formula, space group, case, functional, remark, result, experiment
alpha-Si3N4, -, "neutral oxygen interstitial, 28-atom cell", HSE06@PBE, -, theoretical maximum bandgap in the neighbourhood of the Fermi energy 5.911 eV; theoretical occupied-unoccupied gap 5.911 eV, "undoped Si3N4 (P31c): optical gap = 5.6 eV (powder, diffuse reflectance edge)"
AlB2-type MoB2(11-20) slab, -, 9.1 Å film, DFT-r2SCAN, -, theoretical Eg 0.00 eV, "bulk MoB2 (hexagonal, P6/mmm): band gap = 0 eV (metallic, no gap)"
BAlP2, "P-4m2, no. 115", -, DFT-PBEsol, -, unit-cell edge length a 3.469 Å; c-axis length 5.213 Å, -
NiSi, Pmmn, "(010) surface, 9.8 Å film", DFT-r2SCAN, -, average nearest-neighbour interatomic distance 2.305 Å; separation of the film's two opposite outermost atomic planes 8.152 Å; smallest interatomic separation 2.263 Å, -
Al2Ga3InN6, "Cm, no. 8", -, PET-OMat-S+D3(BJ) (machine-learned potential), -, atomic volume 11.8 A^3/atom, -
SnInAg6, "P4/mmm, no. 123", "neutral silver vacancy (next to 8 Ag and 4 Sn), 32-atom cell", DFT-PBEsol, doubtful, electronic DOS in a window of about ±0.4 eV centered on the Fermi energy 0.291 states/eV per atom, -
AgLiF2, "I-42d, no. 122", "cadmium replacing lithium, 1 in 8", DFT-PBE, -, unit-cell edge length a 5.196 Å; c-axis length 8.518 Å; average of the 4 shortest interatomic distances from the doping site 2.215 Å; relative change in volume per atom 3.964 %, -
LuLaO3(11-20) slab, "P3m1, no. 156", 3.8 Å film, MACE-MPA-0 (machine-learned potential), -, surface formation energy 1.00 J/m², -